First-principles data

r²SCAN run on monoclinic W₃O₁₂B₂ (space group No. 8) finished: magnetic moment = 0.0 Bohr magnetons per atom
HSE06 run on rock-salt lead telluride finished: calculated direct band gap = 1.16 eV; vs lab value: smallest direct gap = 0.32 eV (rocksalt, 300 K)
r²SCAN+rVV10 run on Mn3GeS4 (space group Pm-3m) finished: electron density-of-states effective mass = 0.67 m₀, electron effective mass in the lightest direction = 0.21 m₀, effective electron mass m_n* in the direction of largest mass = 0.21 m₀, energy of the next band above the CBM at the same k-point, relative to the CBM = 0.01 eV, hole density-of-states effective mass = 0.08 m₀, effective hole mass m_h* along the direction of smallest mass = 0.09 m₀
r²SCAN+rVV10 run on trigonal lithium hexafluorozirconate (Li₂ZrF₆) (space group No. 162) finished: magnetic moment = 0.0 Bohr magnetons per atom
r²SCAN+D4 run on β-germanium telluride finished: magnetic moment = 0.0 Bohr magnetons per atom
r²SCAN, from the elastic constants run on trigonal magnesium scandium sulfide (MgSc₂S₄) (space group No. 164) finished: polycrystalline longitudinal sound velocity = 5.73 km s⁻¹, shear-wave speed in the polycrystal = 2.98 km s⁻¹, Debye temperature θ_D calculated from elastic constants = 334 K
r²SCAN run on orthorhombic zinc germanium phosphide (ZnGeP₂) (space group No. 33) finished: formation energy per atom = -0.3 eV atom⁻¹; vs lab value: ZnGeP2 (I-42d): formation enthalpy = -96.7 kJ/mol
HSE06 run on triclinic NaNbSi₂O₇·3H₂O (space group No. 1) finished: calculated direct band gap = 5.38 eV
r²SCAN run on beta-UO2(SO4) (space group P21/c) finished: atomic volume = 16 Å³/atom; vs lab value: volume = 15.08 Å³/atom (diffraction)
r²SCAN, averaged at 300 K run on tetragonal Lu₂O₂IBr (space group No. 129) finished: average effective mass of holes = 0.69 m₀
r²SCAN+rVV10, from the optical spectrum run on AgSrO2 (space group P4/mmm) finished: plasma frequency of the Drude term = 4.59 eV
r²SCAN+rVV10 run on cubic Co₃Nb₃Sb₄ (space group No. 220) finished: magnetic moment = 0.0 Bohr magnetons per atom
r²SCAN with spin-orbit coupling run on monoclinic antimony oxychloride (SbOCl) (space group No. 14) finished: r2SCAN spin splitting at the valence band maximum = 0.000 meV, r2SCAN Rashba coefficient α_R at the valence band maximum = 0.00 eV Å, r²SCAN spin-splitting energy ΔE at the CBM = 0.000 meV, Rashba parameter at the conduction band minimum (r2SCAN) = 0.00 eV Å, valley splitting at the valence band maximum (r2SCAN) = 0.000 meV
PBEsol with the coupling to phonons run on rhombohedral Th₂CP (space group No. 166) finished: Sommerfeld coefficient = 6.15 mJ/(mol K²)
r²SCAN run on orthorhombic PbBaBr₃Cl (space group No. 26) finished: atomic volume = 32 Å³/atom
rev-vdW-DF2 run on rhombohedral K₄H₄O (space group No. 160) finished: magnetic moment = 0.0 Bohr magnetons per atom